DFT-PBEsol run on SrPdGa3 [I4mm, tetragonal] finished: volume = 20.0 Å³ per atom
DFT-PBEsol run on CaMnRhP2 [I-4m2, tetragonal] finished: volume = 14.9 Å³ per atom
DFT-PBEsol run on ordered Mg0.75Zn0.25O [Cmmm, orthorhombic], +1% equibiaxial strain in (001) finished: volume = 9.6 Å³ per atom
r2SCAN+SOC run on ordered KLiS0.5Se0.5 [P4mm, tetragonal] finished: volume = 22.9 Å³ per atom
EAM (force field) run on PdNi5 [Cmmm, orthorhombic] finished: volume = 11.6 Å³ per atom
DFT-r2SCAN run on CsAu [Cmcm] finished: volume = 40.2 Å³ per atom [experiment: CsAu (Pm-3m): volume 38.60 Å³/atom (293 K, diffraction)]
r2SCAN-L run on PdAu2In [I-4m2] finished: volume = 17.9 Å³ per atom
DFT-r2SCAN run on ZrTa2C [Cmmm, orthorhombic], -1% equibiaxial strain in (001) finished: volume = 16.0 Å³ per atom
DFT (LDA) run on KZnSb [P4/nmm, tetragonal] finished: volume = 26.4 Å³ per atom [experiment: KZnSb (P63/mmc): volume 31.24 Å³/atom (diffraction)]
DFT-HSE06 run on V2NiPt2Pd [Pmm2, orthorhombic] finished: volume = 13.4 Å³ per atom
DFT-HSE06 run on magnesium germanium diphosphide [P-4m2, tetragonal] finished: volume = 21.9 Å³ per atom
BEEF-vdW run on strontium carbonate [R3m, rhombohedral] finished: volume = 13.7 Å³ per atom [experiment: SrCO3 (Pnma): volume 12.95 Å³/atom (diffraction)]
DFT (LDA) run on ScZrRuRh [F-43m, cubic] finished: volume = 16.1 Å³ per atom
PET-MAD-S 1.6+D3(BJ) (machine-learned potential) run on FrLuS2 [P63/mmc, hexagonal] finished: volume = 28.2 Å³ per atom
DFT-HSE06 run on indium orthoniobate [P2/c, monoclinic] finished: volume = 12.0 Å³ per atom [experiment: volume 11.96 Å³/atom (diffraction)]
AM05 run on Ru2NiAl2 [I4mm, tetragonal] finished: volume = 12.7 Å³ per atom